First-principles data

PET-OMAD-S (machine-learned potential) run on B3 Ga2 P6 Sc1 [P3m1] finished: formation energy = -0.2 eV/atom
MACE-MPA-0 (machine-learned potential) run on Al1 As1 B1 Sb1 [Pmm2] finished: bulk modulus = 79 GPa
PET-OMat-S+D3(BJ) (machine-learned potential) run on Bi2 Se1 Te2, 2D sheet, -1% in-plane biaxial strain finished: energy relative to the unstrained cell = 1.398 meV/atom, mean in-plane stress, positive in tension = -0.715 N/m
LDA run on P1 Sb1 Zn3 [Pmm2] finished: volume = 20 Å³/atom
PBEsol run on CaCoSi₂O₆ pyroxene, +2% strain applied along the [010] axis finished: mean transverse strain = -0.519 %
GW (G0W0@PBE) run on Ba1 O6 Pb1 Ti2 [Fm3̄m] finished: calculated band gap = 3.3 eV
PBE+D3 run on Al2 As1 Ga2 Sb3 [C2] finished: mean electron effective mass = 0.03 m_e
rev-vdW-DF2 run on zinc oxide [P4/mmm] finished: volume = 14 Å³/atom; vs experimental value: ZnO (P63mc): volume 11.90 Å³/atom (298 K, diffraction)
r²SCAN run on SbGaP2 [P3m1] finished: density of states within about 0.2 eV of the Fermi level = 0.363 states/eV per atom
PET-OMat-S (machine-learned potential) run on Al2 Co2 Cu1 [R3̄m] finished: volume = 13 Å³/atom
rev-vdW-DF2 run on Se1 Te1 W1 [Pnma] finished: volume = 23 Å³/atom
PBE run on Br2 Ca1 Cs1 I1 [P4/mmm] finished: formation energy = -2.0 eV/atom
PBE run on Pd2GeSi [Pmc21] finished: density of states within about 0.2 eV of the Fermi level = 0.289 states/eV per atom
HSE06@PBE run on Hf1 N8 Si5 [I4̄], at the lattice parameters of HfGe₅N₈ finished: calculated smallest direct gap = 3.655 eV
PBEsol run on ordered GaSe₀.₂₅S₀.₇₅, 2D sheet, uniaxial strain of -1.6% in the sheet plane, transverse to the shortest primitive vector (remark: doubtful) finished: electron affinity = 3.8 eV
r²SCAN run on K4 P2 Zn1 [R3̄m] finished: static dielectric constant = 8
PET-OMat-S (machine-learned potential) run on platinum monogermanide [Pnma], at the lattice parameters of NiGe (remark: without LO-TO splitting) finished: highest zone-center phonon frequency = 323 cm-1
r²SCAN run on Bi1 Cu1 O1 Se1 [P4/nmm], under an applied pressure of 7.5 GPa finished: lattice constant a = 3.855 Å, lattice constant c = 8.675 Å, density = 9.466 g/cm³, mean distance to the nearest neighbour = 2.380 Å, shortest distance from Bi to its first shell of neighbours = 2.300 Å, longest distance from Bi to its first shell of neighbours = 2.300 Å; vs experimental value: Bi1 Cu1 O1 Se1 (P4/nmm) at ambient pressure: density 8.9 g/cm³ (298 K, theoretical density from unit cell); Bi1 Cu1 O1 Se1 (ZrCuSiAs type, P4/nmm) at ambient pressure: a = 3.927, c = 8.929 Å
PBE run on Er1 Fe10 V2 [Immm] finished: formation energy = -0.1 eV/atom
r²SCAN run on GaAl3O6 [R3], +2.4% biaxial strain in the (0001) plane, other dimensions held finished: mean electron effective mass = 0.36 m_e
PBE+D3(BJ) run on hafnium ditelluride [P3̄m1] finished: volume = 29 Å³/atom
LDA run on C8 Mo3 Si5 [P3m1], +1% isotropic strain within the (101̄0) plane finished: volume = 11 Å³/atom
PBE run on Ge2SSe, sheet finished: hole mass (harmonic mean over directions) = 0.175 m_e
HSE06@PBE run on Cd2 Mg1 Se4 Zn1 [Cm] finished: calculated band gap = 1.9 eV
LDA run on BST50 [Fm3̄m], +1% strain applied along the [110] axis finished: mean electron effective mass = 0.55 m_e
PET-OMat-S (machine-learned potential) run on ordered MgTe₀.₅Se₀.₅ [P6̄m2] finished: shear modulus (Hill average) = 23.38 GPa, Young's modulus (Hill average) = 61.01 GPa, elastic constant C11 = 88.38 GPa, elastic constant C12 = 36.45 GPa, elastic constant C13 = 28.18 GPa, elastic constant C33 = 107.3 GPa
GW (G0W0@PBE) run on CaTiO3 [Pm-3m], on the lattice of SrTiO3 finished: calculated smallest direct gap = 3.773 eV; vs experimental value: unstrained CaTiO3 (orthorhombic perovskite, Pnma): smallest direct gap 3.5 eV (Gamma-Gamma, approximate)
LDA run on Pt2NiZn [C2/m], on the lattice of Pt2NiCd finished: net magnetic moment = 0.0 μB/atom
optB88-vdW run on Co2 Ni1 Si3 Ti3 [Amm2] finished: density of states within about 0.2 eV of the Fermi level = 0.811 states/eV per atom
SevenNet-l3i5 (machine-learned potential) run on ordered MnSb₀.₅As₀.₅ [P6̄m2] finished: formation energy = -0.1 eV/atom
PBE run on MgZnS2 [P4/mmm], on the lattice of MgZnSe2 finished: bulk modulus = 38 GPa
LDA run on O6 Pb2 Sn1 Ti1 [P2₁/c], +1.5% isotropic strain within the (001) plane (remark: doubtful) finished: hole mass (harmonic mean over directions) = 0.913 m_e